formula; space group; case; functional; remark; result; lab value
NbWS3Se; P3m1; (0001) biaxial strain, ε = +1%; PBE+D3(BJ); -; relative change in the (0001) interplanar spacing -0.293 %; -
ordered ZrVGe0.5Si0.5; P4mm; -; PBE; -; electronic density of states near the Fermi level (within about 0.2 eV) 0.490 states/eV per atom; -
wurtzite Si0.5Ge0.5; -; -; GFN1-xTB (tight binding); -; wavenumber of the lowest-lying optical phonon at the Brillouin zone centre (negative if imaginary) 62.37 1/cm; -
quartz (SiO2); P3121; -; non-SCC DFTB (tight binding); -; V/N 12.3 Å3/atom; volume = 12.62 Å³/atom (diffraction)
KScZr2O6; I-42m; at 4.5 gigapascals; LDA; -; calculated energy band gap 3.20 eV; -
Ni6GaBi; Pmm2; (010) biaxial strain, ε = +4.5%; PBE; -; "E_strain 34.78 meV/atom; direction-averaged in-plane stress σ_ip (positive for tension) 9.557 GPa"; -
GeBi2Se2Te2; I-4m2; -; PET-OMat-S (machine-learned potential); without LO-TO splitting; maximum zone-center phonon frequency (no LO-TO splitting) 140 1/cm; -
BaPt2Se3; P41212; -; SevenNet-l3i5 (machine-learned potential); -; V/N 27.7 Å3/atom; -
TiN; -; -; PBE; -; V/N 9.6 Å3/atom; volume = 9.51 Å³/atom (diffraction)
ordered Hg0.125Zn0.875Te; Pm; (010) biaxial strain, ε = +3%; r²SCAN; -; calculated minimum direct band gap 0.882 eV; -
InGaAl4As6; C222; +2.4% biaxial strain in the (001) plane; PBEsol; -; V/N 24.3 Å3/atom; -
demicheleite-(Cl) (BiSCl); Pnma; +1% axial strain in the [010] direction; PBE+D3(BJ); -; "maximum first-shell S–neighbour separation r_max 2.721 Å; mean ε_trans -0.388 %"; -